perovskite RbMnF3 (space group Pm-3m)
functional: HSE06+D3
site-resolved spin magnetic moment of Mn: 4.26 μB

goslarite (ZnSO4·7H2O)
functional: PBE
B_0: 24 GPa

Heusler Ru2MnGa (space group Fm-3m)
functional: HSE06
formation enthalpy: -0.3 eV/atom

ThOS (space group P4/nmm)
functional: AM05
volume per atom: 17 Å3/atom
observed: volume 17.66 Å³/atom (diffraction)

α-BiB3O6 (space group C2)
functional: revPBE+D3
polycrystalline shear modulus G: 32.2 GPa
isotropic modulus of elasticity E: 78.8 GPa
Poisson's ratio (polycrystalline average): 0.224
elastic stiffness constant C11: 223 GPa
elastic stiffness constant C12: 62.3 GPa
elastic stiffness constant C13: 66.7 GPa

rock-salt NaCl (space group Fm-3m)
functional: B3LYP
remark: without LO-TO splitting
maximum zone-center phonon frequency (no LO-TO splitting): 148 cm-1
observed: NaCl (Fm-3m): highest zone-centre phonon 164 cm⁻¹ (film, far-infrared transmission)

Nd10OSe14 (space group I41/acd)
functional: BLYP
cell parameter a: 16.083 Å
c: 21.292 Å
observed: a = 15.598, c = 20.629 Å (293 K, diffraction)

KSbSe2 (space group P-1), structure relaxed with r2SCAN+rVV10
functional: HSE06
computed smallest valence-to-conduction band separation at the same k-point: 2.13 eV

half-Heusler LuPtBi
functional: rVV10
cell parameter a: 6.738 Å
observed: a = 6.586 Å (295 K, powder X-ray diffraction refinement)

AuI (space group P42/ncm)
functional: vdW-DF2
remark: it relaxed far from the starting structure
cell parameter a: 5.088 Å
c: 12.412 Å
observed: a = 4.35, c = 13.73 Å (tetragonal, powder)

Au (space group Fm-3m)
functional: optB86b-vdW
elastic stiffness constant C33: 172 GPa
elastic stiffness constant C44: 31.2 GPa
elastic stiffness constant C66: 31.2 GPa
observed: C44 42 GPa (cubic, single crystal, 296.5 K)

YbB6 (space group Pm-3m)
functional: HSE06
computed band gap E_g: 0.0 eV
observed: band gap 0.32 eV (cubic hexaboride (CsCl-type arrangement), single crystal, 30 K, ARPES with K-dosing and non-parabolic dispersion fits)

Pb4V2O4(Se2O5)(SeO3)4 (space group Fdd2), r2SCAN-optimized structure
functional: HISS
computed band gap E_g: 4.1 eV

Ba(IO3)2·H2O (space group C2/c)
functional: BEEF-vdW
volume per atom: 16 Å3/atom
observed: volume 14.91 Å³/atom (diffraction)

CdCl2-type NiI2 (space group R-3m)
functional: PBE
formation enthalpy: -0.1 eV/atom
observed: formation enthalpy -22.4 kcal/mol, or -0.324 eV/atom (298 K)

CeB6 (space group Pm-3m)
functional: BEEF-vdW
compressional wave velocity v_p: 8.32 km s⁻¹
shear wave velocity: 5.11 km s⁻¹
Debye temp.: 755 K
observed: Debye temperature 381 K (298 K, from elastic constants, derived from measured elastic constants)

Th2S3 (space group Pnma)
functional: r2SCAN+D4
formation enthalpy: -2.3 eV/atom
observed: formation enthalpy -262 kcal/mol (298 K)

zinc-blende GaAs (space group F-43m)
functional: HSE06+D3
remark: without LO-TO splitting
maximum zone-center phonon frequency (no LO-TO splitting): 280 cm-1
observed: highest zone-centre phonon 267.5 cm⁻¹ (zone-centre TO phonon)

RbTi2(PO4)3 (space group R-3c)
functional: r²SCAN
elastic stiffness constant C33: 241 GPa
elastic stiffness constant C44: 85.9 GPa
elastic stiffness constant C66: 52.7 GPa

nichromite (NiCr2O4)
functional: PBE
polycrystalline shear modulus G: 35.6 GPa
isotropic modulus of elasticity E: 100 GPa
Poisson's ratio (polycrystalline average): 0.407
elastic stiffness constant C11: 200 GPa
elastic stiffness constant C12: 168 GPa
elastic stiffness constant C13: 168 GPa
observed: C11 252 GPa (spinel), C12 140 GPa (spinel)

AgPd(IO3)3 (space group P-1)
functional: HSEsol
volume per atom: 15 Å3/atom
observed: volume 15.61 Å³/atom (173 K, diffraction)

CoTa2O6 (space group P42/mnm)
functional: revPBE+D3
remark: D3 may have made this false; of the electrons alone, at long wavelengths
n: 2.56
birefringence Δn: 0.0774

RbSb (space group P212121)
functional: rev-vdW-DF2
cell parameter a: 7.228 Å
cell length b: 7.302 Å
c: 12.806 Å
observed: a = 7.197, b = 7.315, c = 12.815 Å (diffraction, on the paper's own axes)

rutile SnO2 (space group P42/mnm)
functional: revPBE+D3
remark: the highest polar mode's
transverse optical phonon frequency at the Γ point: 574 cm-1